DFT results

| compound | space group | system | functional | theoretical energy gap [eV] | expt. |
|---|---|---|---|---|---|
| Zr8Au | I4/mmm | (100) surface, 4.8 Å film | hybrid DFT (HSE06) | 0.00 | - |
| (100)-oriented SrPdAl3 surface | I4mm | thickness t = 8.7 Å | HSEsol | 0.00 | - |
| (100)-oriented ordered Zr0.5Ti0.5O2 surface | P-42_1m | thickness t = 7.1 Å | GW (G0W0 from r²SCAN) | 5.14 | bulk Zr0.5Ti0.5O2 (alloy, Pbcn): band gap = 3.65 eV (diffuse reflectance at room temperature) |
| CdSnO3 | R3c | - | B1WC | 2.32 | CdSnO3 (Pnma): band gap = 3.0 eV (powder) |
| Na2CdTiO4 | I-4 | - | DFT (LDA) | 2.64 | - |
| (110)-oriented Cu7Al3 surface | C2/m | thickness t = 3.6 Å | DFT-PBEsol | 0.00 | - |
| (001)-oriented NiCu3 surface | Pmmn | thickness t = 4.3 Å | hybrid DFT (HSE06) | 0.00 | bulk Cu0.75Ni0.25 (alloy, Fm-3m): band gap = 0 eV (metallic, no gap) |
| (110)-oriented OsRuP4 surface | P2/m | thickness t = 5.0 Å | DFT (r2SCAN) | 0.15 | - |
| NaSr3Sb2H | Immm | (100) surface, 4.7 Å film | hybrid DFT (HSE06) | 1.34 | - |
| TaSn2PtSe8 | Pm | - | rVV10 | 0.00 | - |
| ordered CdHf0.5Ti0.5O3 | R3 | - | DSH | 5.40 | - |
| Fe4GaAl5 | P4/mmm | (110) surface, 6.2 Å film | PBEsol+DMFT | 0.00 | - |
| (010)-oriented NbW surface | Cmmm | thickness t = 11.3 Å | DFT-PBEsol | 0.00 | - |
| ordered Cu2HgSiTe1.5S2.5 | Pm | - | hybrid DFT (HSE06) | 0.79 | - |
| BaZnTiSe4 | P4/nbm | (100) surface, 12.2 Å film | HSEsol+SOC | 2.58 | - |
| (100)-oriented Cs2HfCl4Br2 surface | C2/m | thickness t = 12.7 Å | HISS+SOC | 5.56 | - |
| LaScHfPt2 | F222 | - | vdW-DF-cx | 0.00 | - |
| (110)-oriented InGa2Sb3 surface | Cmc2_1 | thickness t = 13.0 Å | hybrid DFT (HSE06) | 1.26 | - |
| (010)-oriented Ag2CdGeSe3Te surface | Cm | thickness t = 16.8 Å | DFT (r2SCAN) | 0.95 | - |
| ordered Si0.5Sn0.5 | P4_322 | - | DFT (r2SCAN) | 0.21 | - |
| (10-11)-oriented Ti2Ta surface | P6/mmm | thickness t = 11.3 Å | MGGAC | 0.00 | - |
| SrMg4 | I4/m | - | DFT-PBEsol | 0.00 | - |
| ZrTiTe4 | C2/m | - | rev-vdW-DF2 | 0.00 | - |
| Na2Fe2OSe2 | I4/mmm | (100) surface, 10.0 Å film | HSE12s | 0.00 | - |
| Sr2CaGa2Ge2 | Immm | - | optB88-vdW | 0.00 | - |
| (010)-oriented Ga2SSe2 surface | Cm | thickness t = 11.3 Å | DFT (LDA) | 1.65 | - |
| (100)-oriented Fe3Co surface | P4/nmm | thickness t = 5.6 Å | DFT-PBEsol | 0.00 | - |
| (11-20)-oriented Ba2MgAu surface | R3m | thickness t = 19.0 Å | HISS | 0.00 | - |
| (100)-oriented ordered Mg0.5Zn0.5O surface | Pmma | thickness t = 10.6 Å | DFT-PBEsol | 2.31 | Mg0.5Zn0.5O (alloy): band gap = 4.5 eV (film, metastable solid solution) |
| ordered ZrNbFe2As1.5P0.5 | Pm | - | DFT-PBEsol | 0.00 | - |
| B4PAsBiSb | Pm | - | DFT-PBEsol | 0.20 | - |
| (11-20)-oriented V4SnC2Se surface | P-6m2 | thickness t = 7.7 Å | DFT (r2SCAN) | 0.00 | - |